Within GFN1-xTB (tight binding), GeSi5C6 in P3m1 (on the lattice of SnSi5C6) is found to have an orientationally averaged effective hole mass (harmonic average) of 0.927 m0.
Within DFT (PBEsol), an isolated sheet of BiSBr (bismuth thiobromide) (-1.5% equibiaxial in-plane strain) is found to have an electron affinity (EA) of 4.9 eV.
tetragonal ordered AlAs₀.₅Sb₀.₅ in #115 was studied in LAK, where its computed band gap equals 1.3 eV.
An isolated sheet of ordered W₀.₅Mo₀.₅S₂ was studied in DFT (PBE), where its electron affinity (EA) equals 4.1 eV.
A sheet of GeSSe was studied in hybrid DFT (HSE06), where its electron affinity (EA) equals 5.4 eV.
wurtzite indium mononitride was studied in DFT (r2SCAN), where its lattice parameter a equals 3.551 Å, its lattice constant c equals 5.728 Å, its D_calc equals 6.839 g cm⁻³, its average nearest-neighbour interatomic distance equals 2.163 Å, its shortest In–X distance (X in the first shell) equals 2.163 Å and its maximum first-shell In–neighbour separation r_max equals 2.173 Å. Experimentally, InN (P63mc) has a = 3.533, c = 5.693 Å (hexagonal) and a density of 6.81 g/cm³ (wurtzite, 300 K).
orthorhombic ordered Si₀.₅Ge₀.₅ in #51 (+3% biaxial strain in (010), no Poisson relaxation) was studied in Tersoff (force field), where its lowest zone-centre optic mode frequency (negative when imaginary) equals 180.7 cm-1.
Within DFT (PBEsol), c-hafnium(IV) oxide (remark: doubtful: two programs disagree under PBEsol) is found to have a single-crystal elastic constant C11 of 595.8 GPa.
tetragonal LiLaV₂O₇ in #119 (in the unit cell of LiLaNb₂O₇) was studied in DFT (r2SCAN), where its average nearest-neighbour interatomic distance equals 1.950 Å and its mean V-site bond distance (CN = 5) equals 1.898 Å.
Within DFT (r2SCAN), CdHg3Se4 in P-43m (-1% biaxial strain in the (001) plane) (remark: without LO-TO splitting) is found to have a highest-frequency Γ mode without LO–TO splitting of 178 cm-1.
Within DFT (PBEsol), monoclinic WTiSi₂ in #6 (uniaxial strain ε = +1.6% along [100]) is found to have a cell volume per atom of 14 A^3/atom.
orthorhombic Nb₂O₅ (diniobium pentoxide) in #25 ((010) biaxial strain, ε = +1.6%) was studied in DFT (PBEsol) (remark: doubtful), where its elastic strain energy equals 8.730 meV per atom.
β-bismuth(I) iodide was studied in PBE+D3(BJ), where its lattice parameter a equals 14.47 Å, its b lattice parameter equals 4.375 Å, its lattice constant c equals 10.57 Å, its D_calc equals 7.038 g cm⁻³, its average nearest-neighbour interatomic distance equals 3.087 Å and its β (conventional cell) equals 108.6 °. Measurements on it find a = 14.213, b = 4.423, c = 19.939 Å (single crystal, 295 K, single-crystal X-ray diffraction, on the paper's own axes).
Within DFT (PBE), orthorhombic Hf₃Ru₂CoAs₃ in #38 ((001) biaxial strain, ε = -0.75%) is found to have a maximum first-shell Ru–neighbour separation r_max of 3.058 Å and an ε⊥ (normal to the (001) plane) of 0.733 %.
cubic ordered Na₀.₇₅Li₀.₂₅I in #215 was studied in DFT (PBEsol), where its computed band gap equals 3.8 eV.
Ta3VC4 in P21/m (-2% biaxial strain in the (001) plane) was studied in LAK, where its mean density of states in a window of roughly ±0.4 eV centred on EF equals 0.344 states/eV per atom.